Simulation summary

## rhombohedral GeTiO3 (space group No. 148), -1% biaxial strain in the (0001) plane
MS2 results
calculated energy gap: 1.4 eV

## monoclinic AlGa3N4 (space group No. 6), +1.2% uniaxial strain along [010]
vdW-DF-C09 results
calculated energy gap: 2.4 eV
experimental value: Al0.25Ga0.75N (alloy): optical gap 4.2 eV (film, nanostructure, 10 K, approximate absorption edge, waveguide layer in GaN quantum dot heterostructure, photoluminescence excitation)

## InSbSeTe2, 2D sheet, on the lattice of BiSbSeTe2
HSE06 results
calculated energy gap: 0.5 eV

## monoclinic InYN2 (space group No. 12), -1% uniaxial strain along [100]
PBEsol results
calculated energy gap: 0.6 eV

## bulk Janus 3R-MoSSe
PBE0@PBE results
calculated energy gap: 1.8 eV
experimental value: MoSSe (P3m1): optical gap 1.68 eV (film, 1 layer, photoluminescence)

## orthorhombic NiPtGe2 (space group No. 26), +2% uniaxial strain along [001], other dimensions held
PBEsol results
calculated energy gap: 0.0 eV

## ZnS (space group Fm-3m), on the lattice of AsS
PBE results
calculated energy gap: 0.0 eV
experimental value: unstrained ZnS (phase not stated): band gap 3.54 eV (300 K, direct)

## monoclinic W2Ta2Ge3Si5 (space group No. 6), +3.6% uniaxial strain along [001]
BLYP results
calculated energy gap: 0.0 eV

## B2 AlRu (space group No. 221), -2.4% uniaxial strain along [001]
LDA+SOC results
calculated energy gap: 0.0 eV
experimental value: unstrained AlRu (Pm-3m): band gap 0 eV (metallic, no gap)

## rhombohedral Zn3Cd2SeTe4 (space group No. 160), at 0.5 GPa
B3LYP results
calculated energy gap: 1.7 eV

## trigonal Li2NaH3 (space group No. 164), -1% uniaxial strain along [11-20]
HSE06 results
calculated energy gap: 4.8 eV

## orthorhombic Ni2FeMn (space group No. 47), +2% biaxial strain in the (100) plane, other dimensions held
PBEsol results
calculated energy gap: 0.0 eV

## trigonal AlInN2 (space group No. 156), +1.5% uniaxial strain along [0001], other dimensions held
GW (G₀W₀@PBE) results
calculated energy gap: 1.6 eV
experimental value: Al0.5In0.5N (alloy, wurtzite, P63mc): optical gap 2.56 eV (film, sputtered on sapphire, degenerate n-type 10^20-10^21 cm-3, Burstein-Moss shifted)

## trigonal Se (space group P3221)
rev-vdW-DF2 results
calculated energy gap: 0.5 eV
experimental value: band gap 1.79 eV

## monoclinic GaAl2InPAs3 (space group No. 6)
PBEsol results
calculated energy gap: 1.0 eV

## AgIn (space group P-3m1), +3% biaxial strain in the (0001) plane
PBEsol results
calculated energy gap: 0.0 eV

## orthorhombic MgPbSSe (space group No. 25)
HSE06 results
calculated energy gap: 1.3 eV

## cubic CrLaO3
PBEsol results
remark: not the ground state; doubtful: the gap is so narrow that the bands may be crossed or inverted
calculated energy gap: 0.1 eV
experimental value: CrLaO3 (Pnma): band gap 3.21 eV (powder)

## Na2ZnBr4 (space group Pnma)
PBE+D3 results
calculated energy gap: 3.8 eV

## hexagonal CuAgLa (space group No. 187), +1.5% shear strain between [1-100] and [11-20]
PBE results
calculated energy gap: 0.0 eV

## trigonal Ge5C3 (space group No. 156)
LAK results
calculated energy gap: 0.0 eV

## rhombohedral FeMn3Si4 (space group No. 146), +4.5% shear strain between [0001] and [11-20]
revPBE results
calculated energy gap: 0.0 eV

## rhombohedral Al10Cu4Ru (space group No. 166), +0.8% biaxial strain in the (0001) plane
PBEsol results
calculated energy gap: 0.0 eV

## rock-salt PbSe, +2% biaxial strain in the (111) plane, other dimensions held
GW (G₀W₀@LDA) results
calculated energy gap: 0.6 eV
experimental value: unstrained PbSe (cubic, Fm-3m): band gap 0.27 eV (300 K)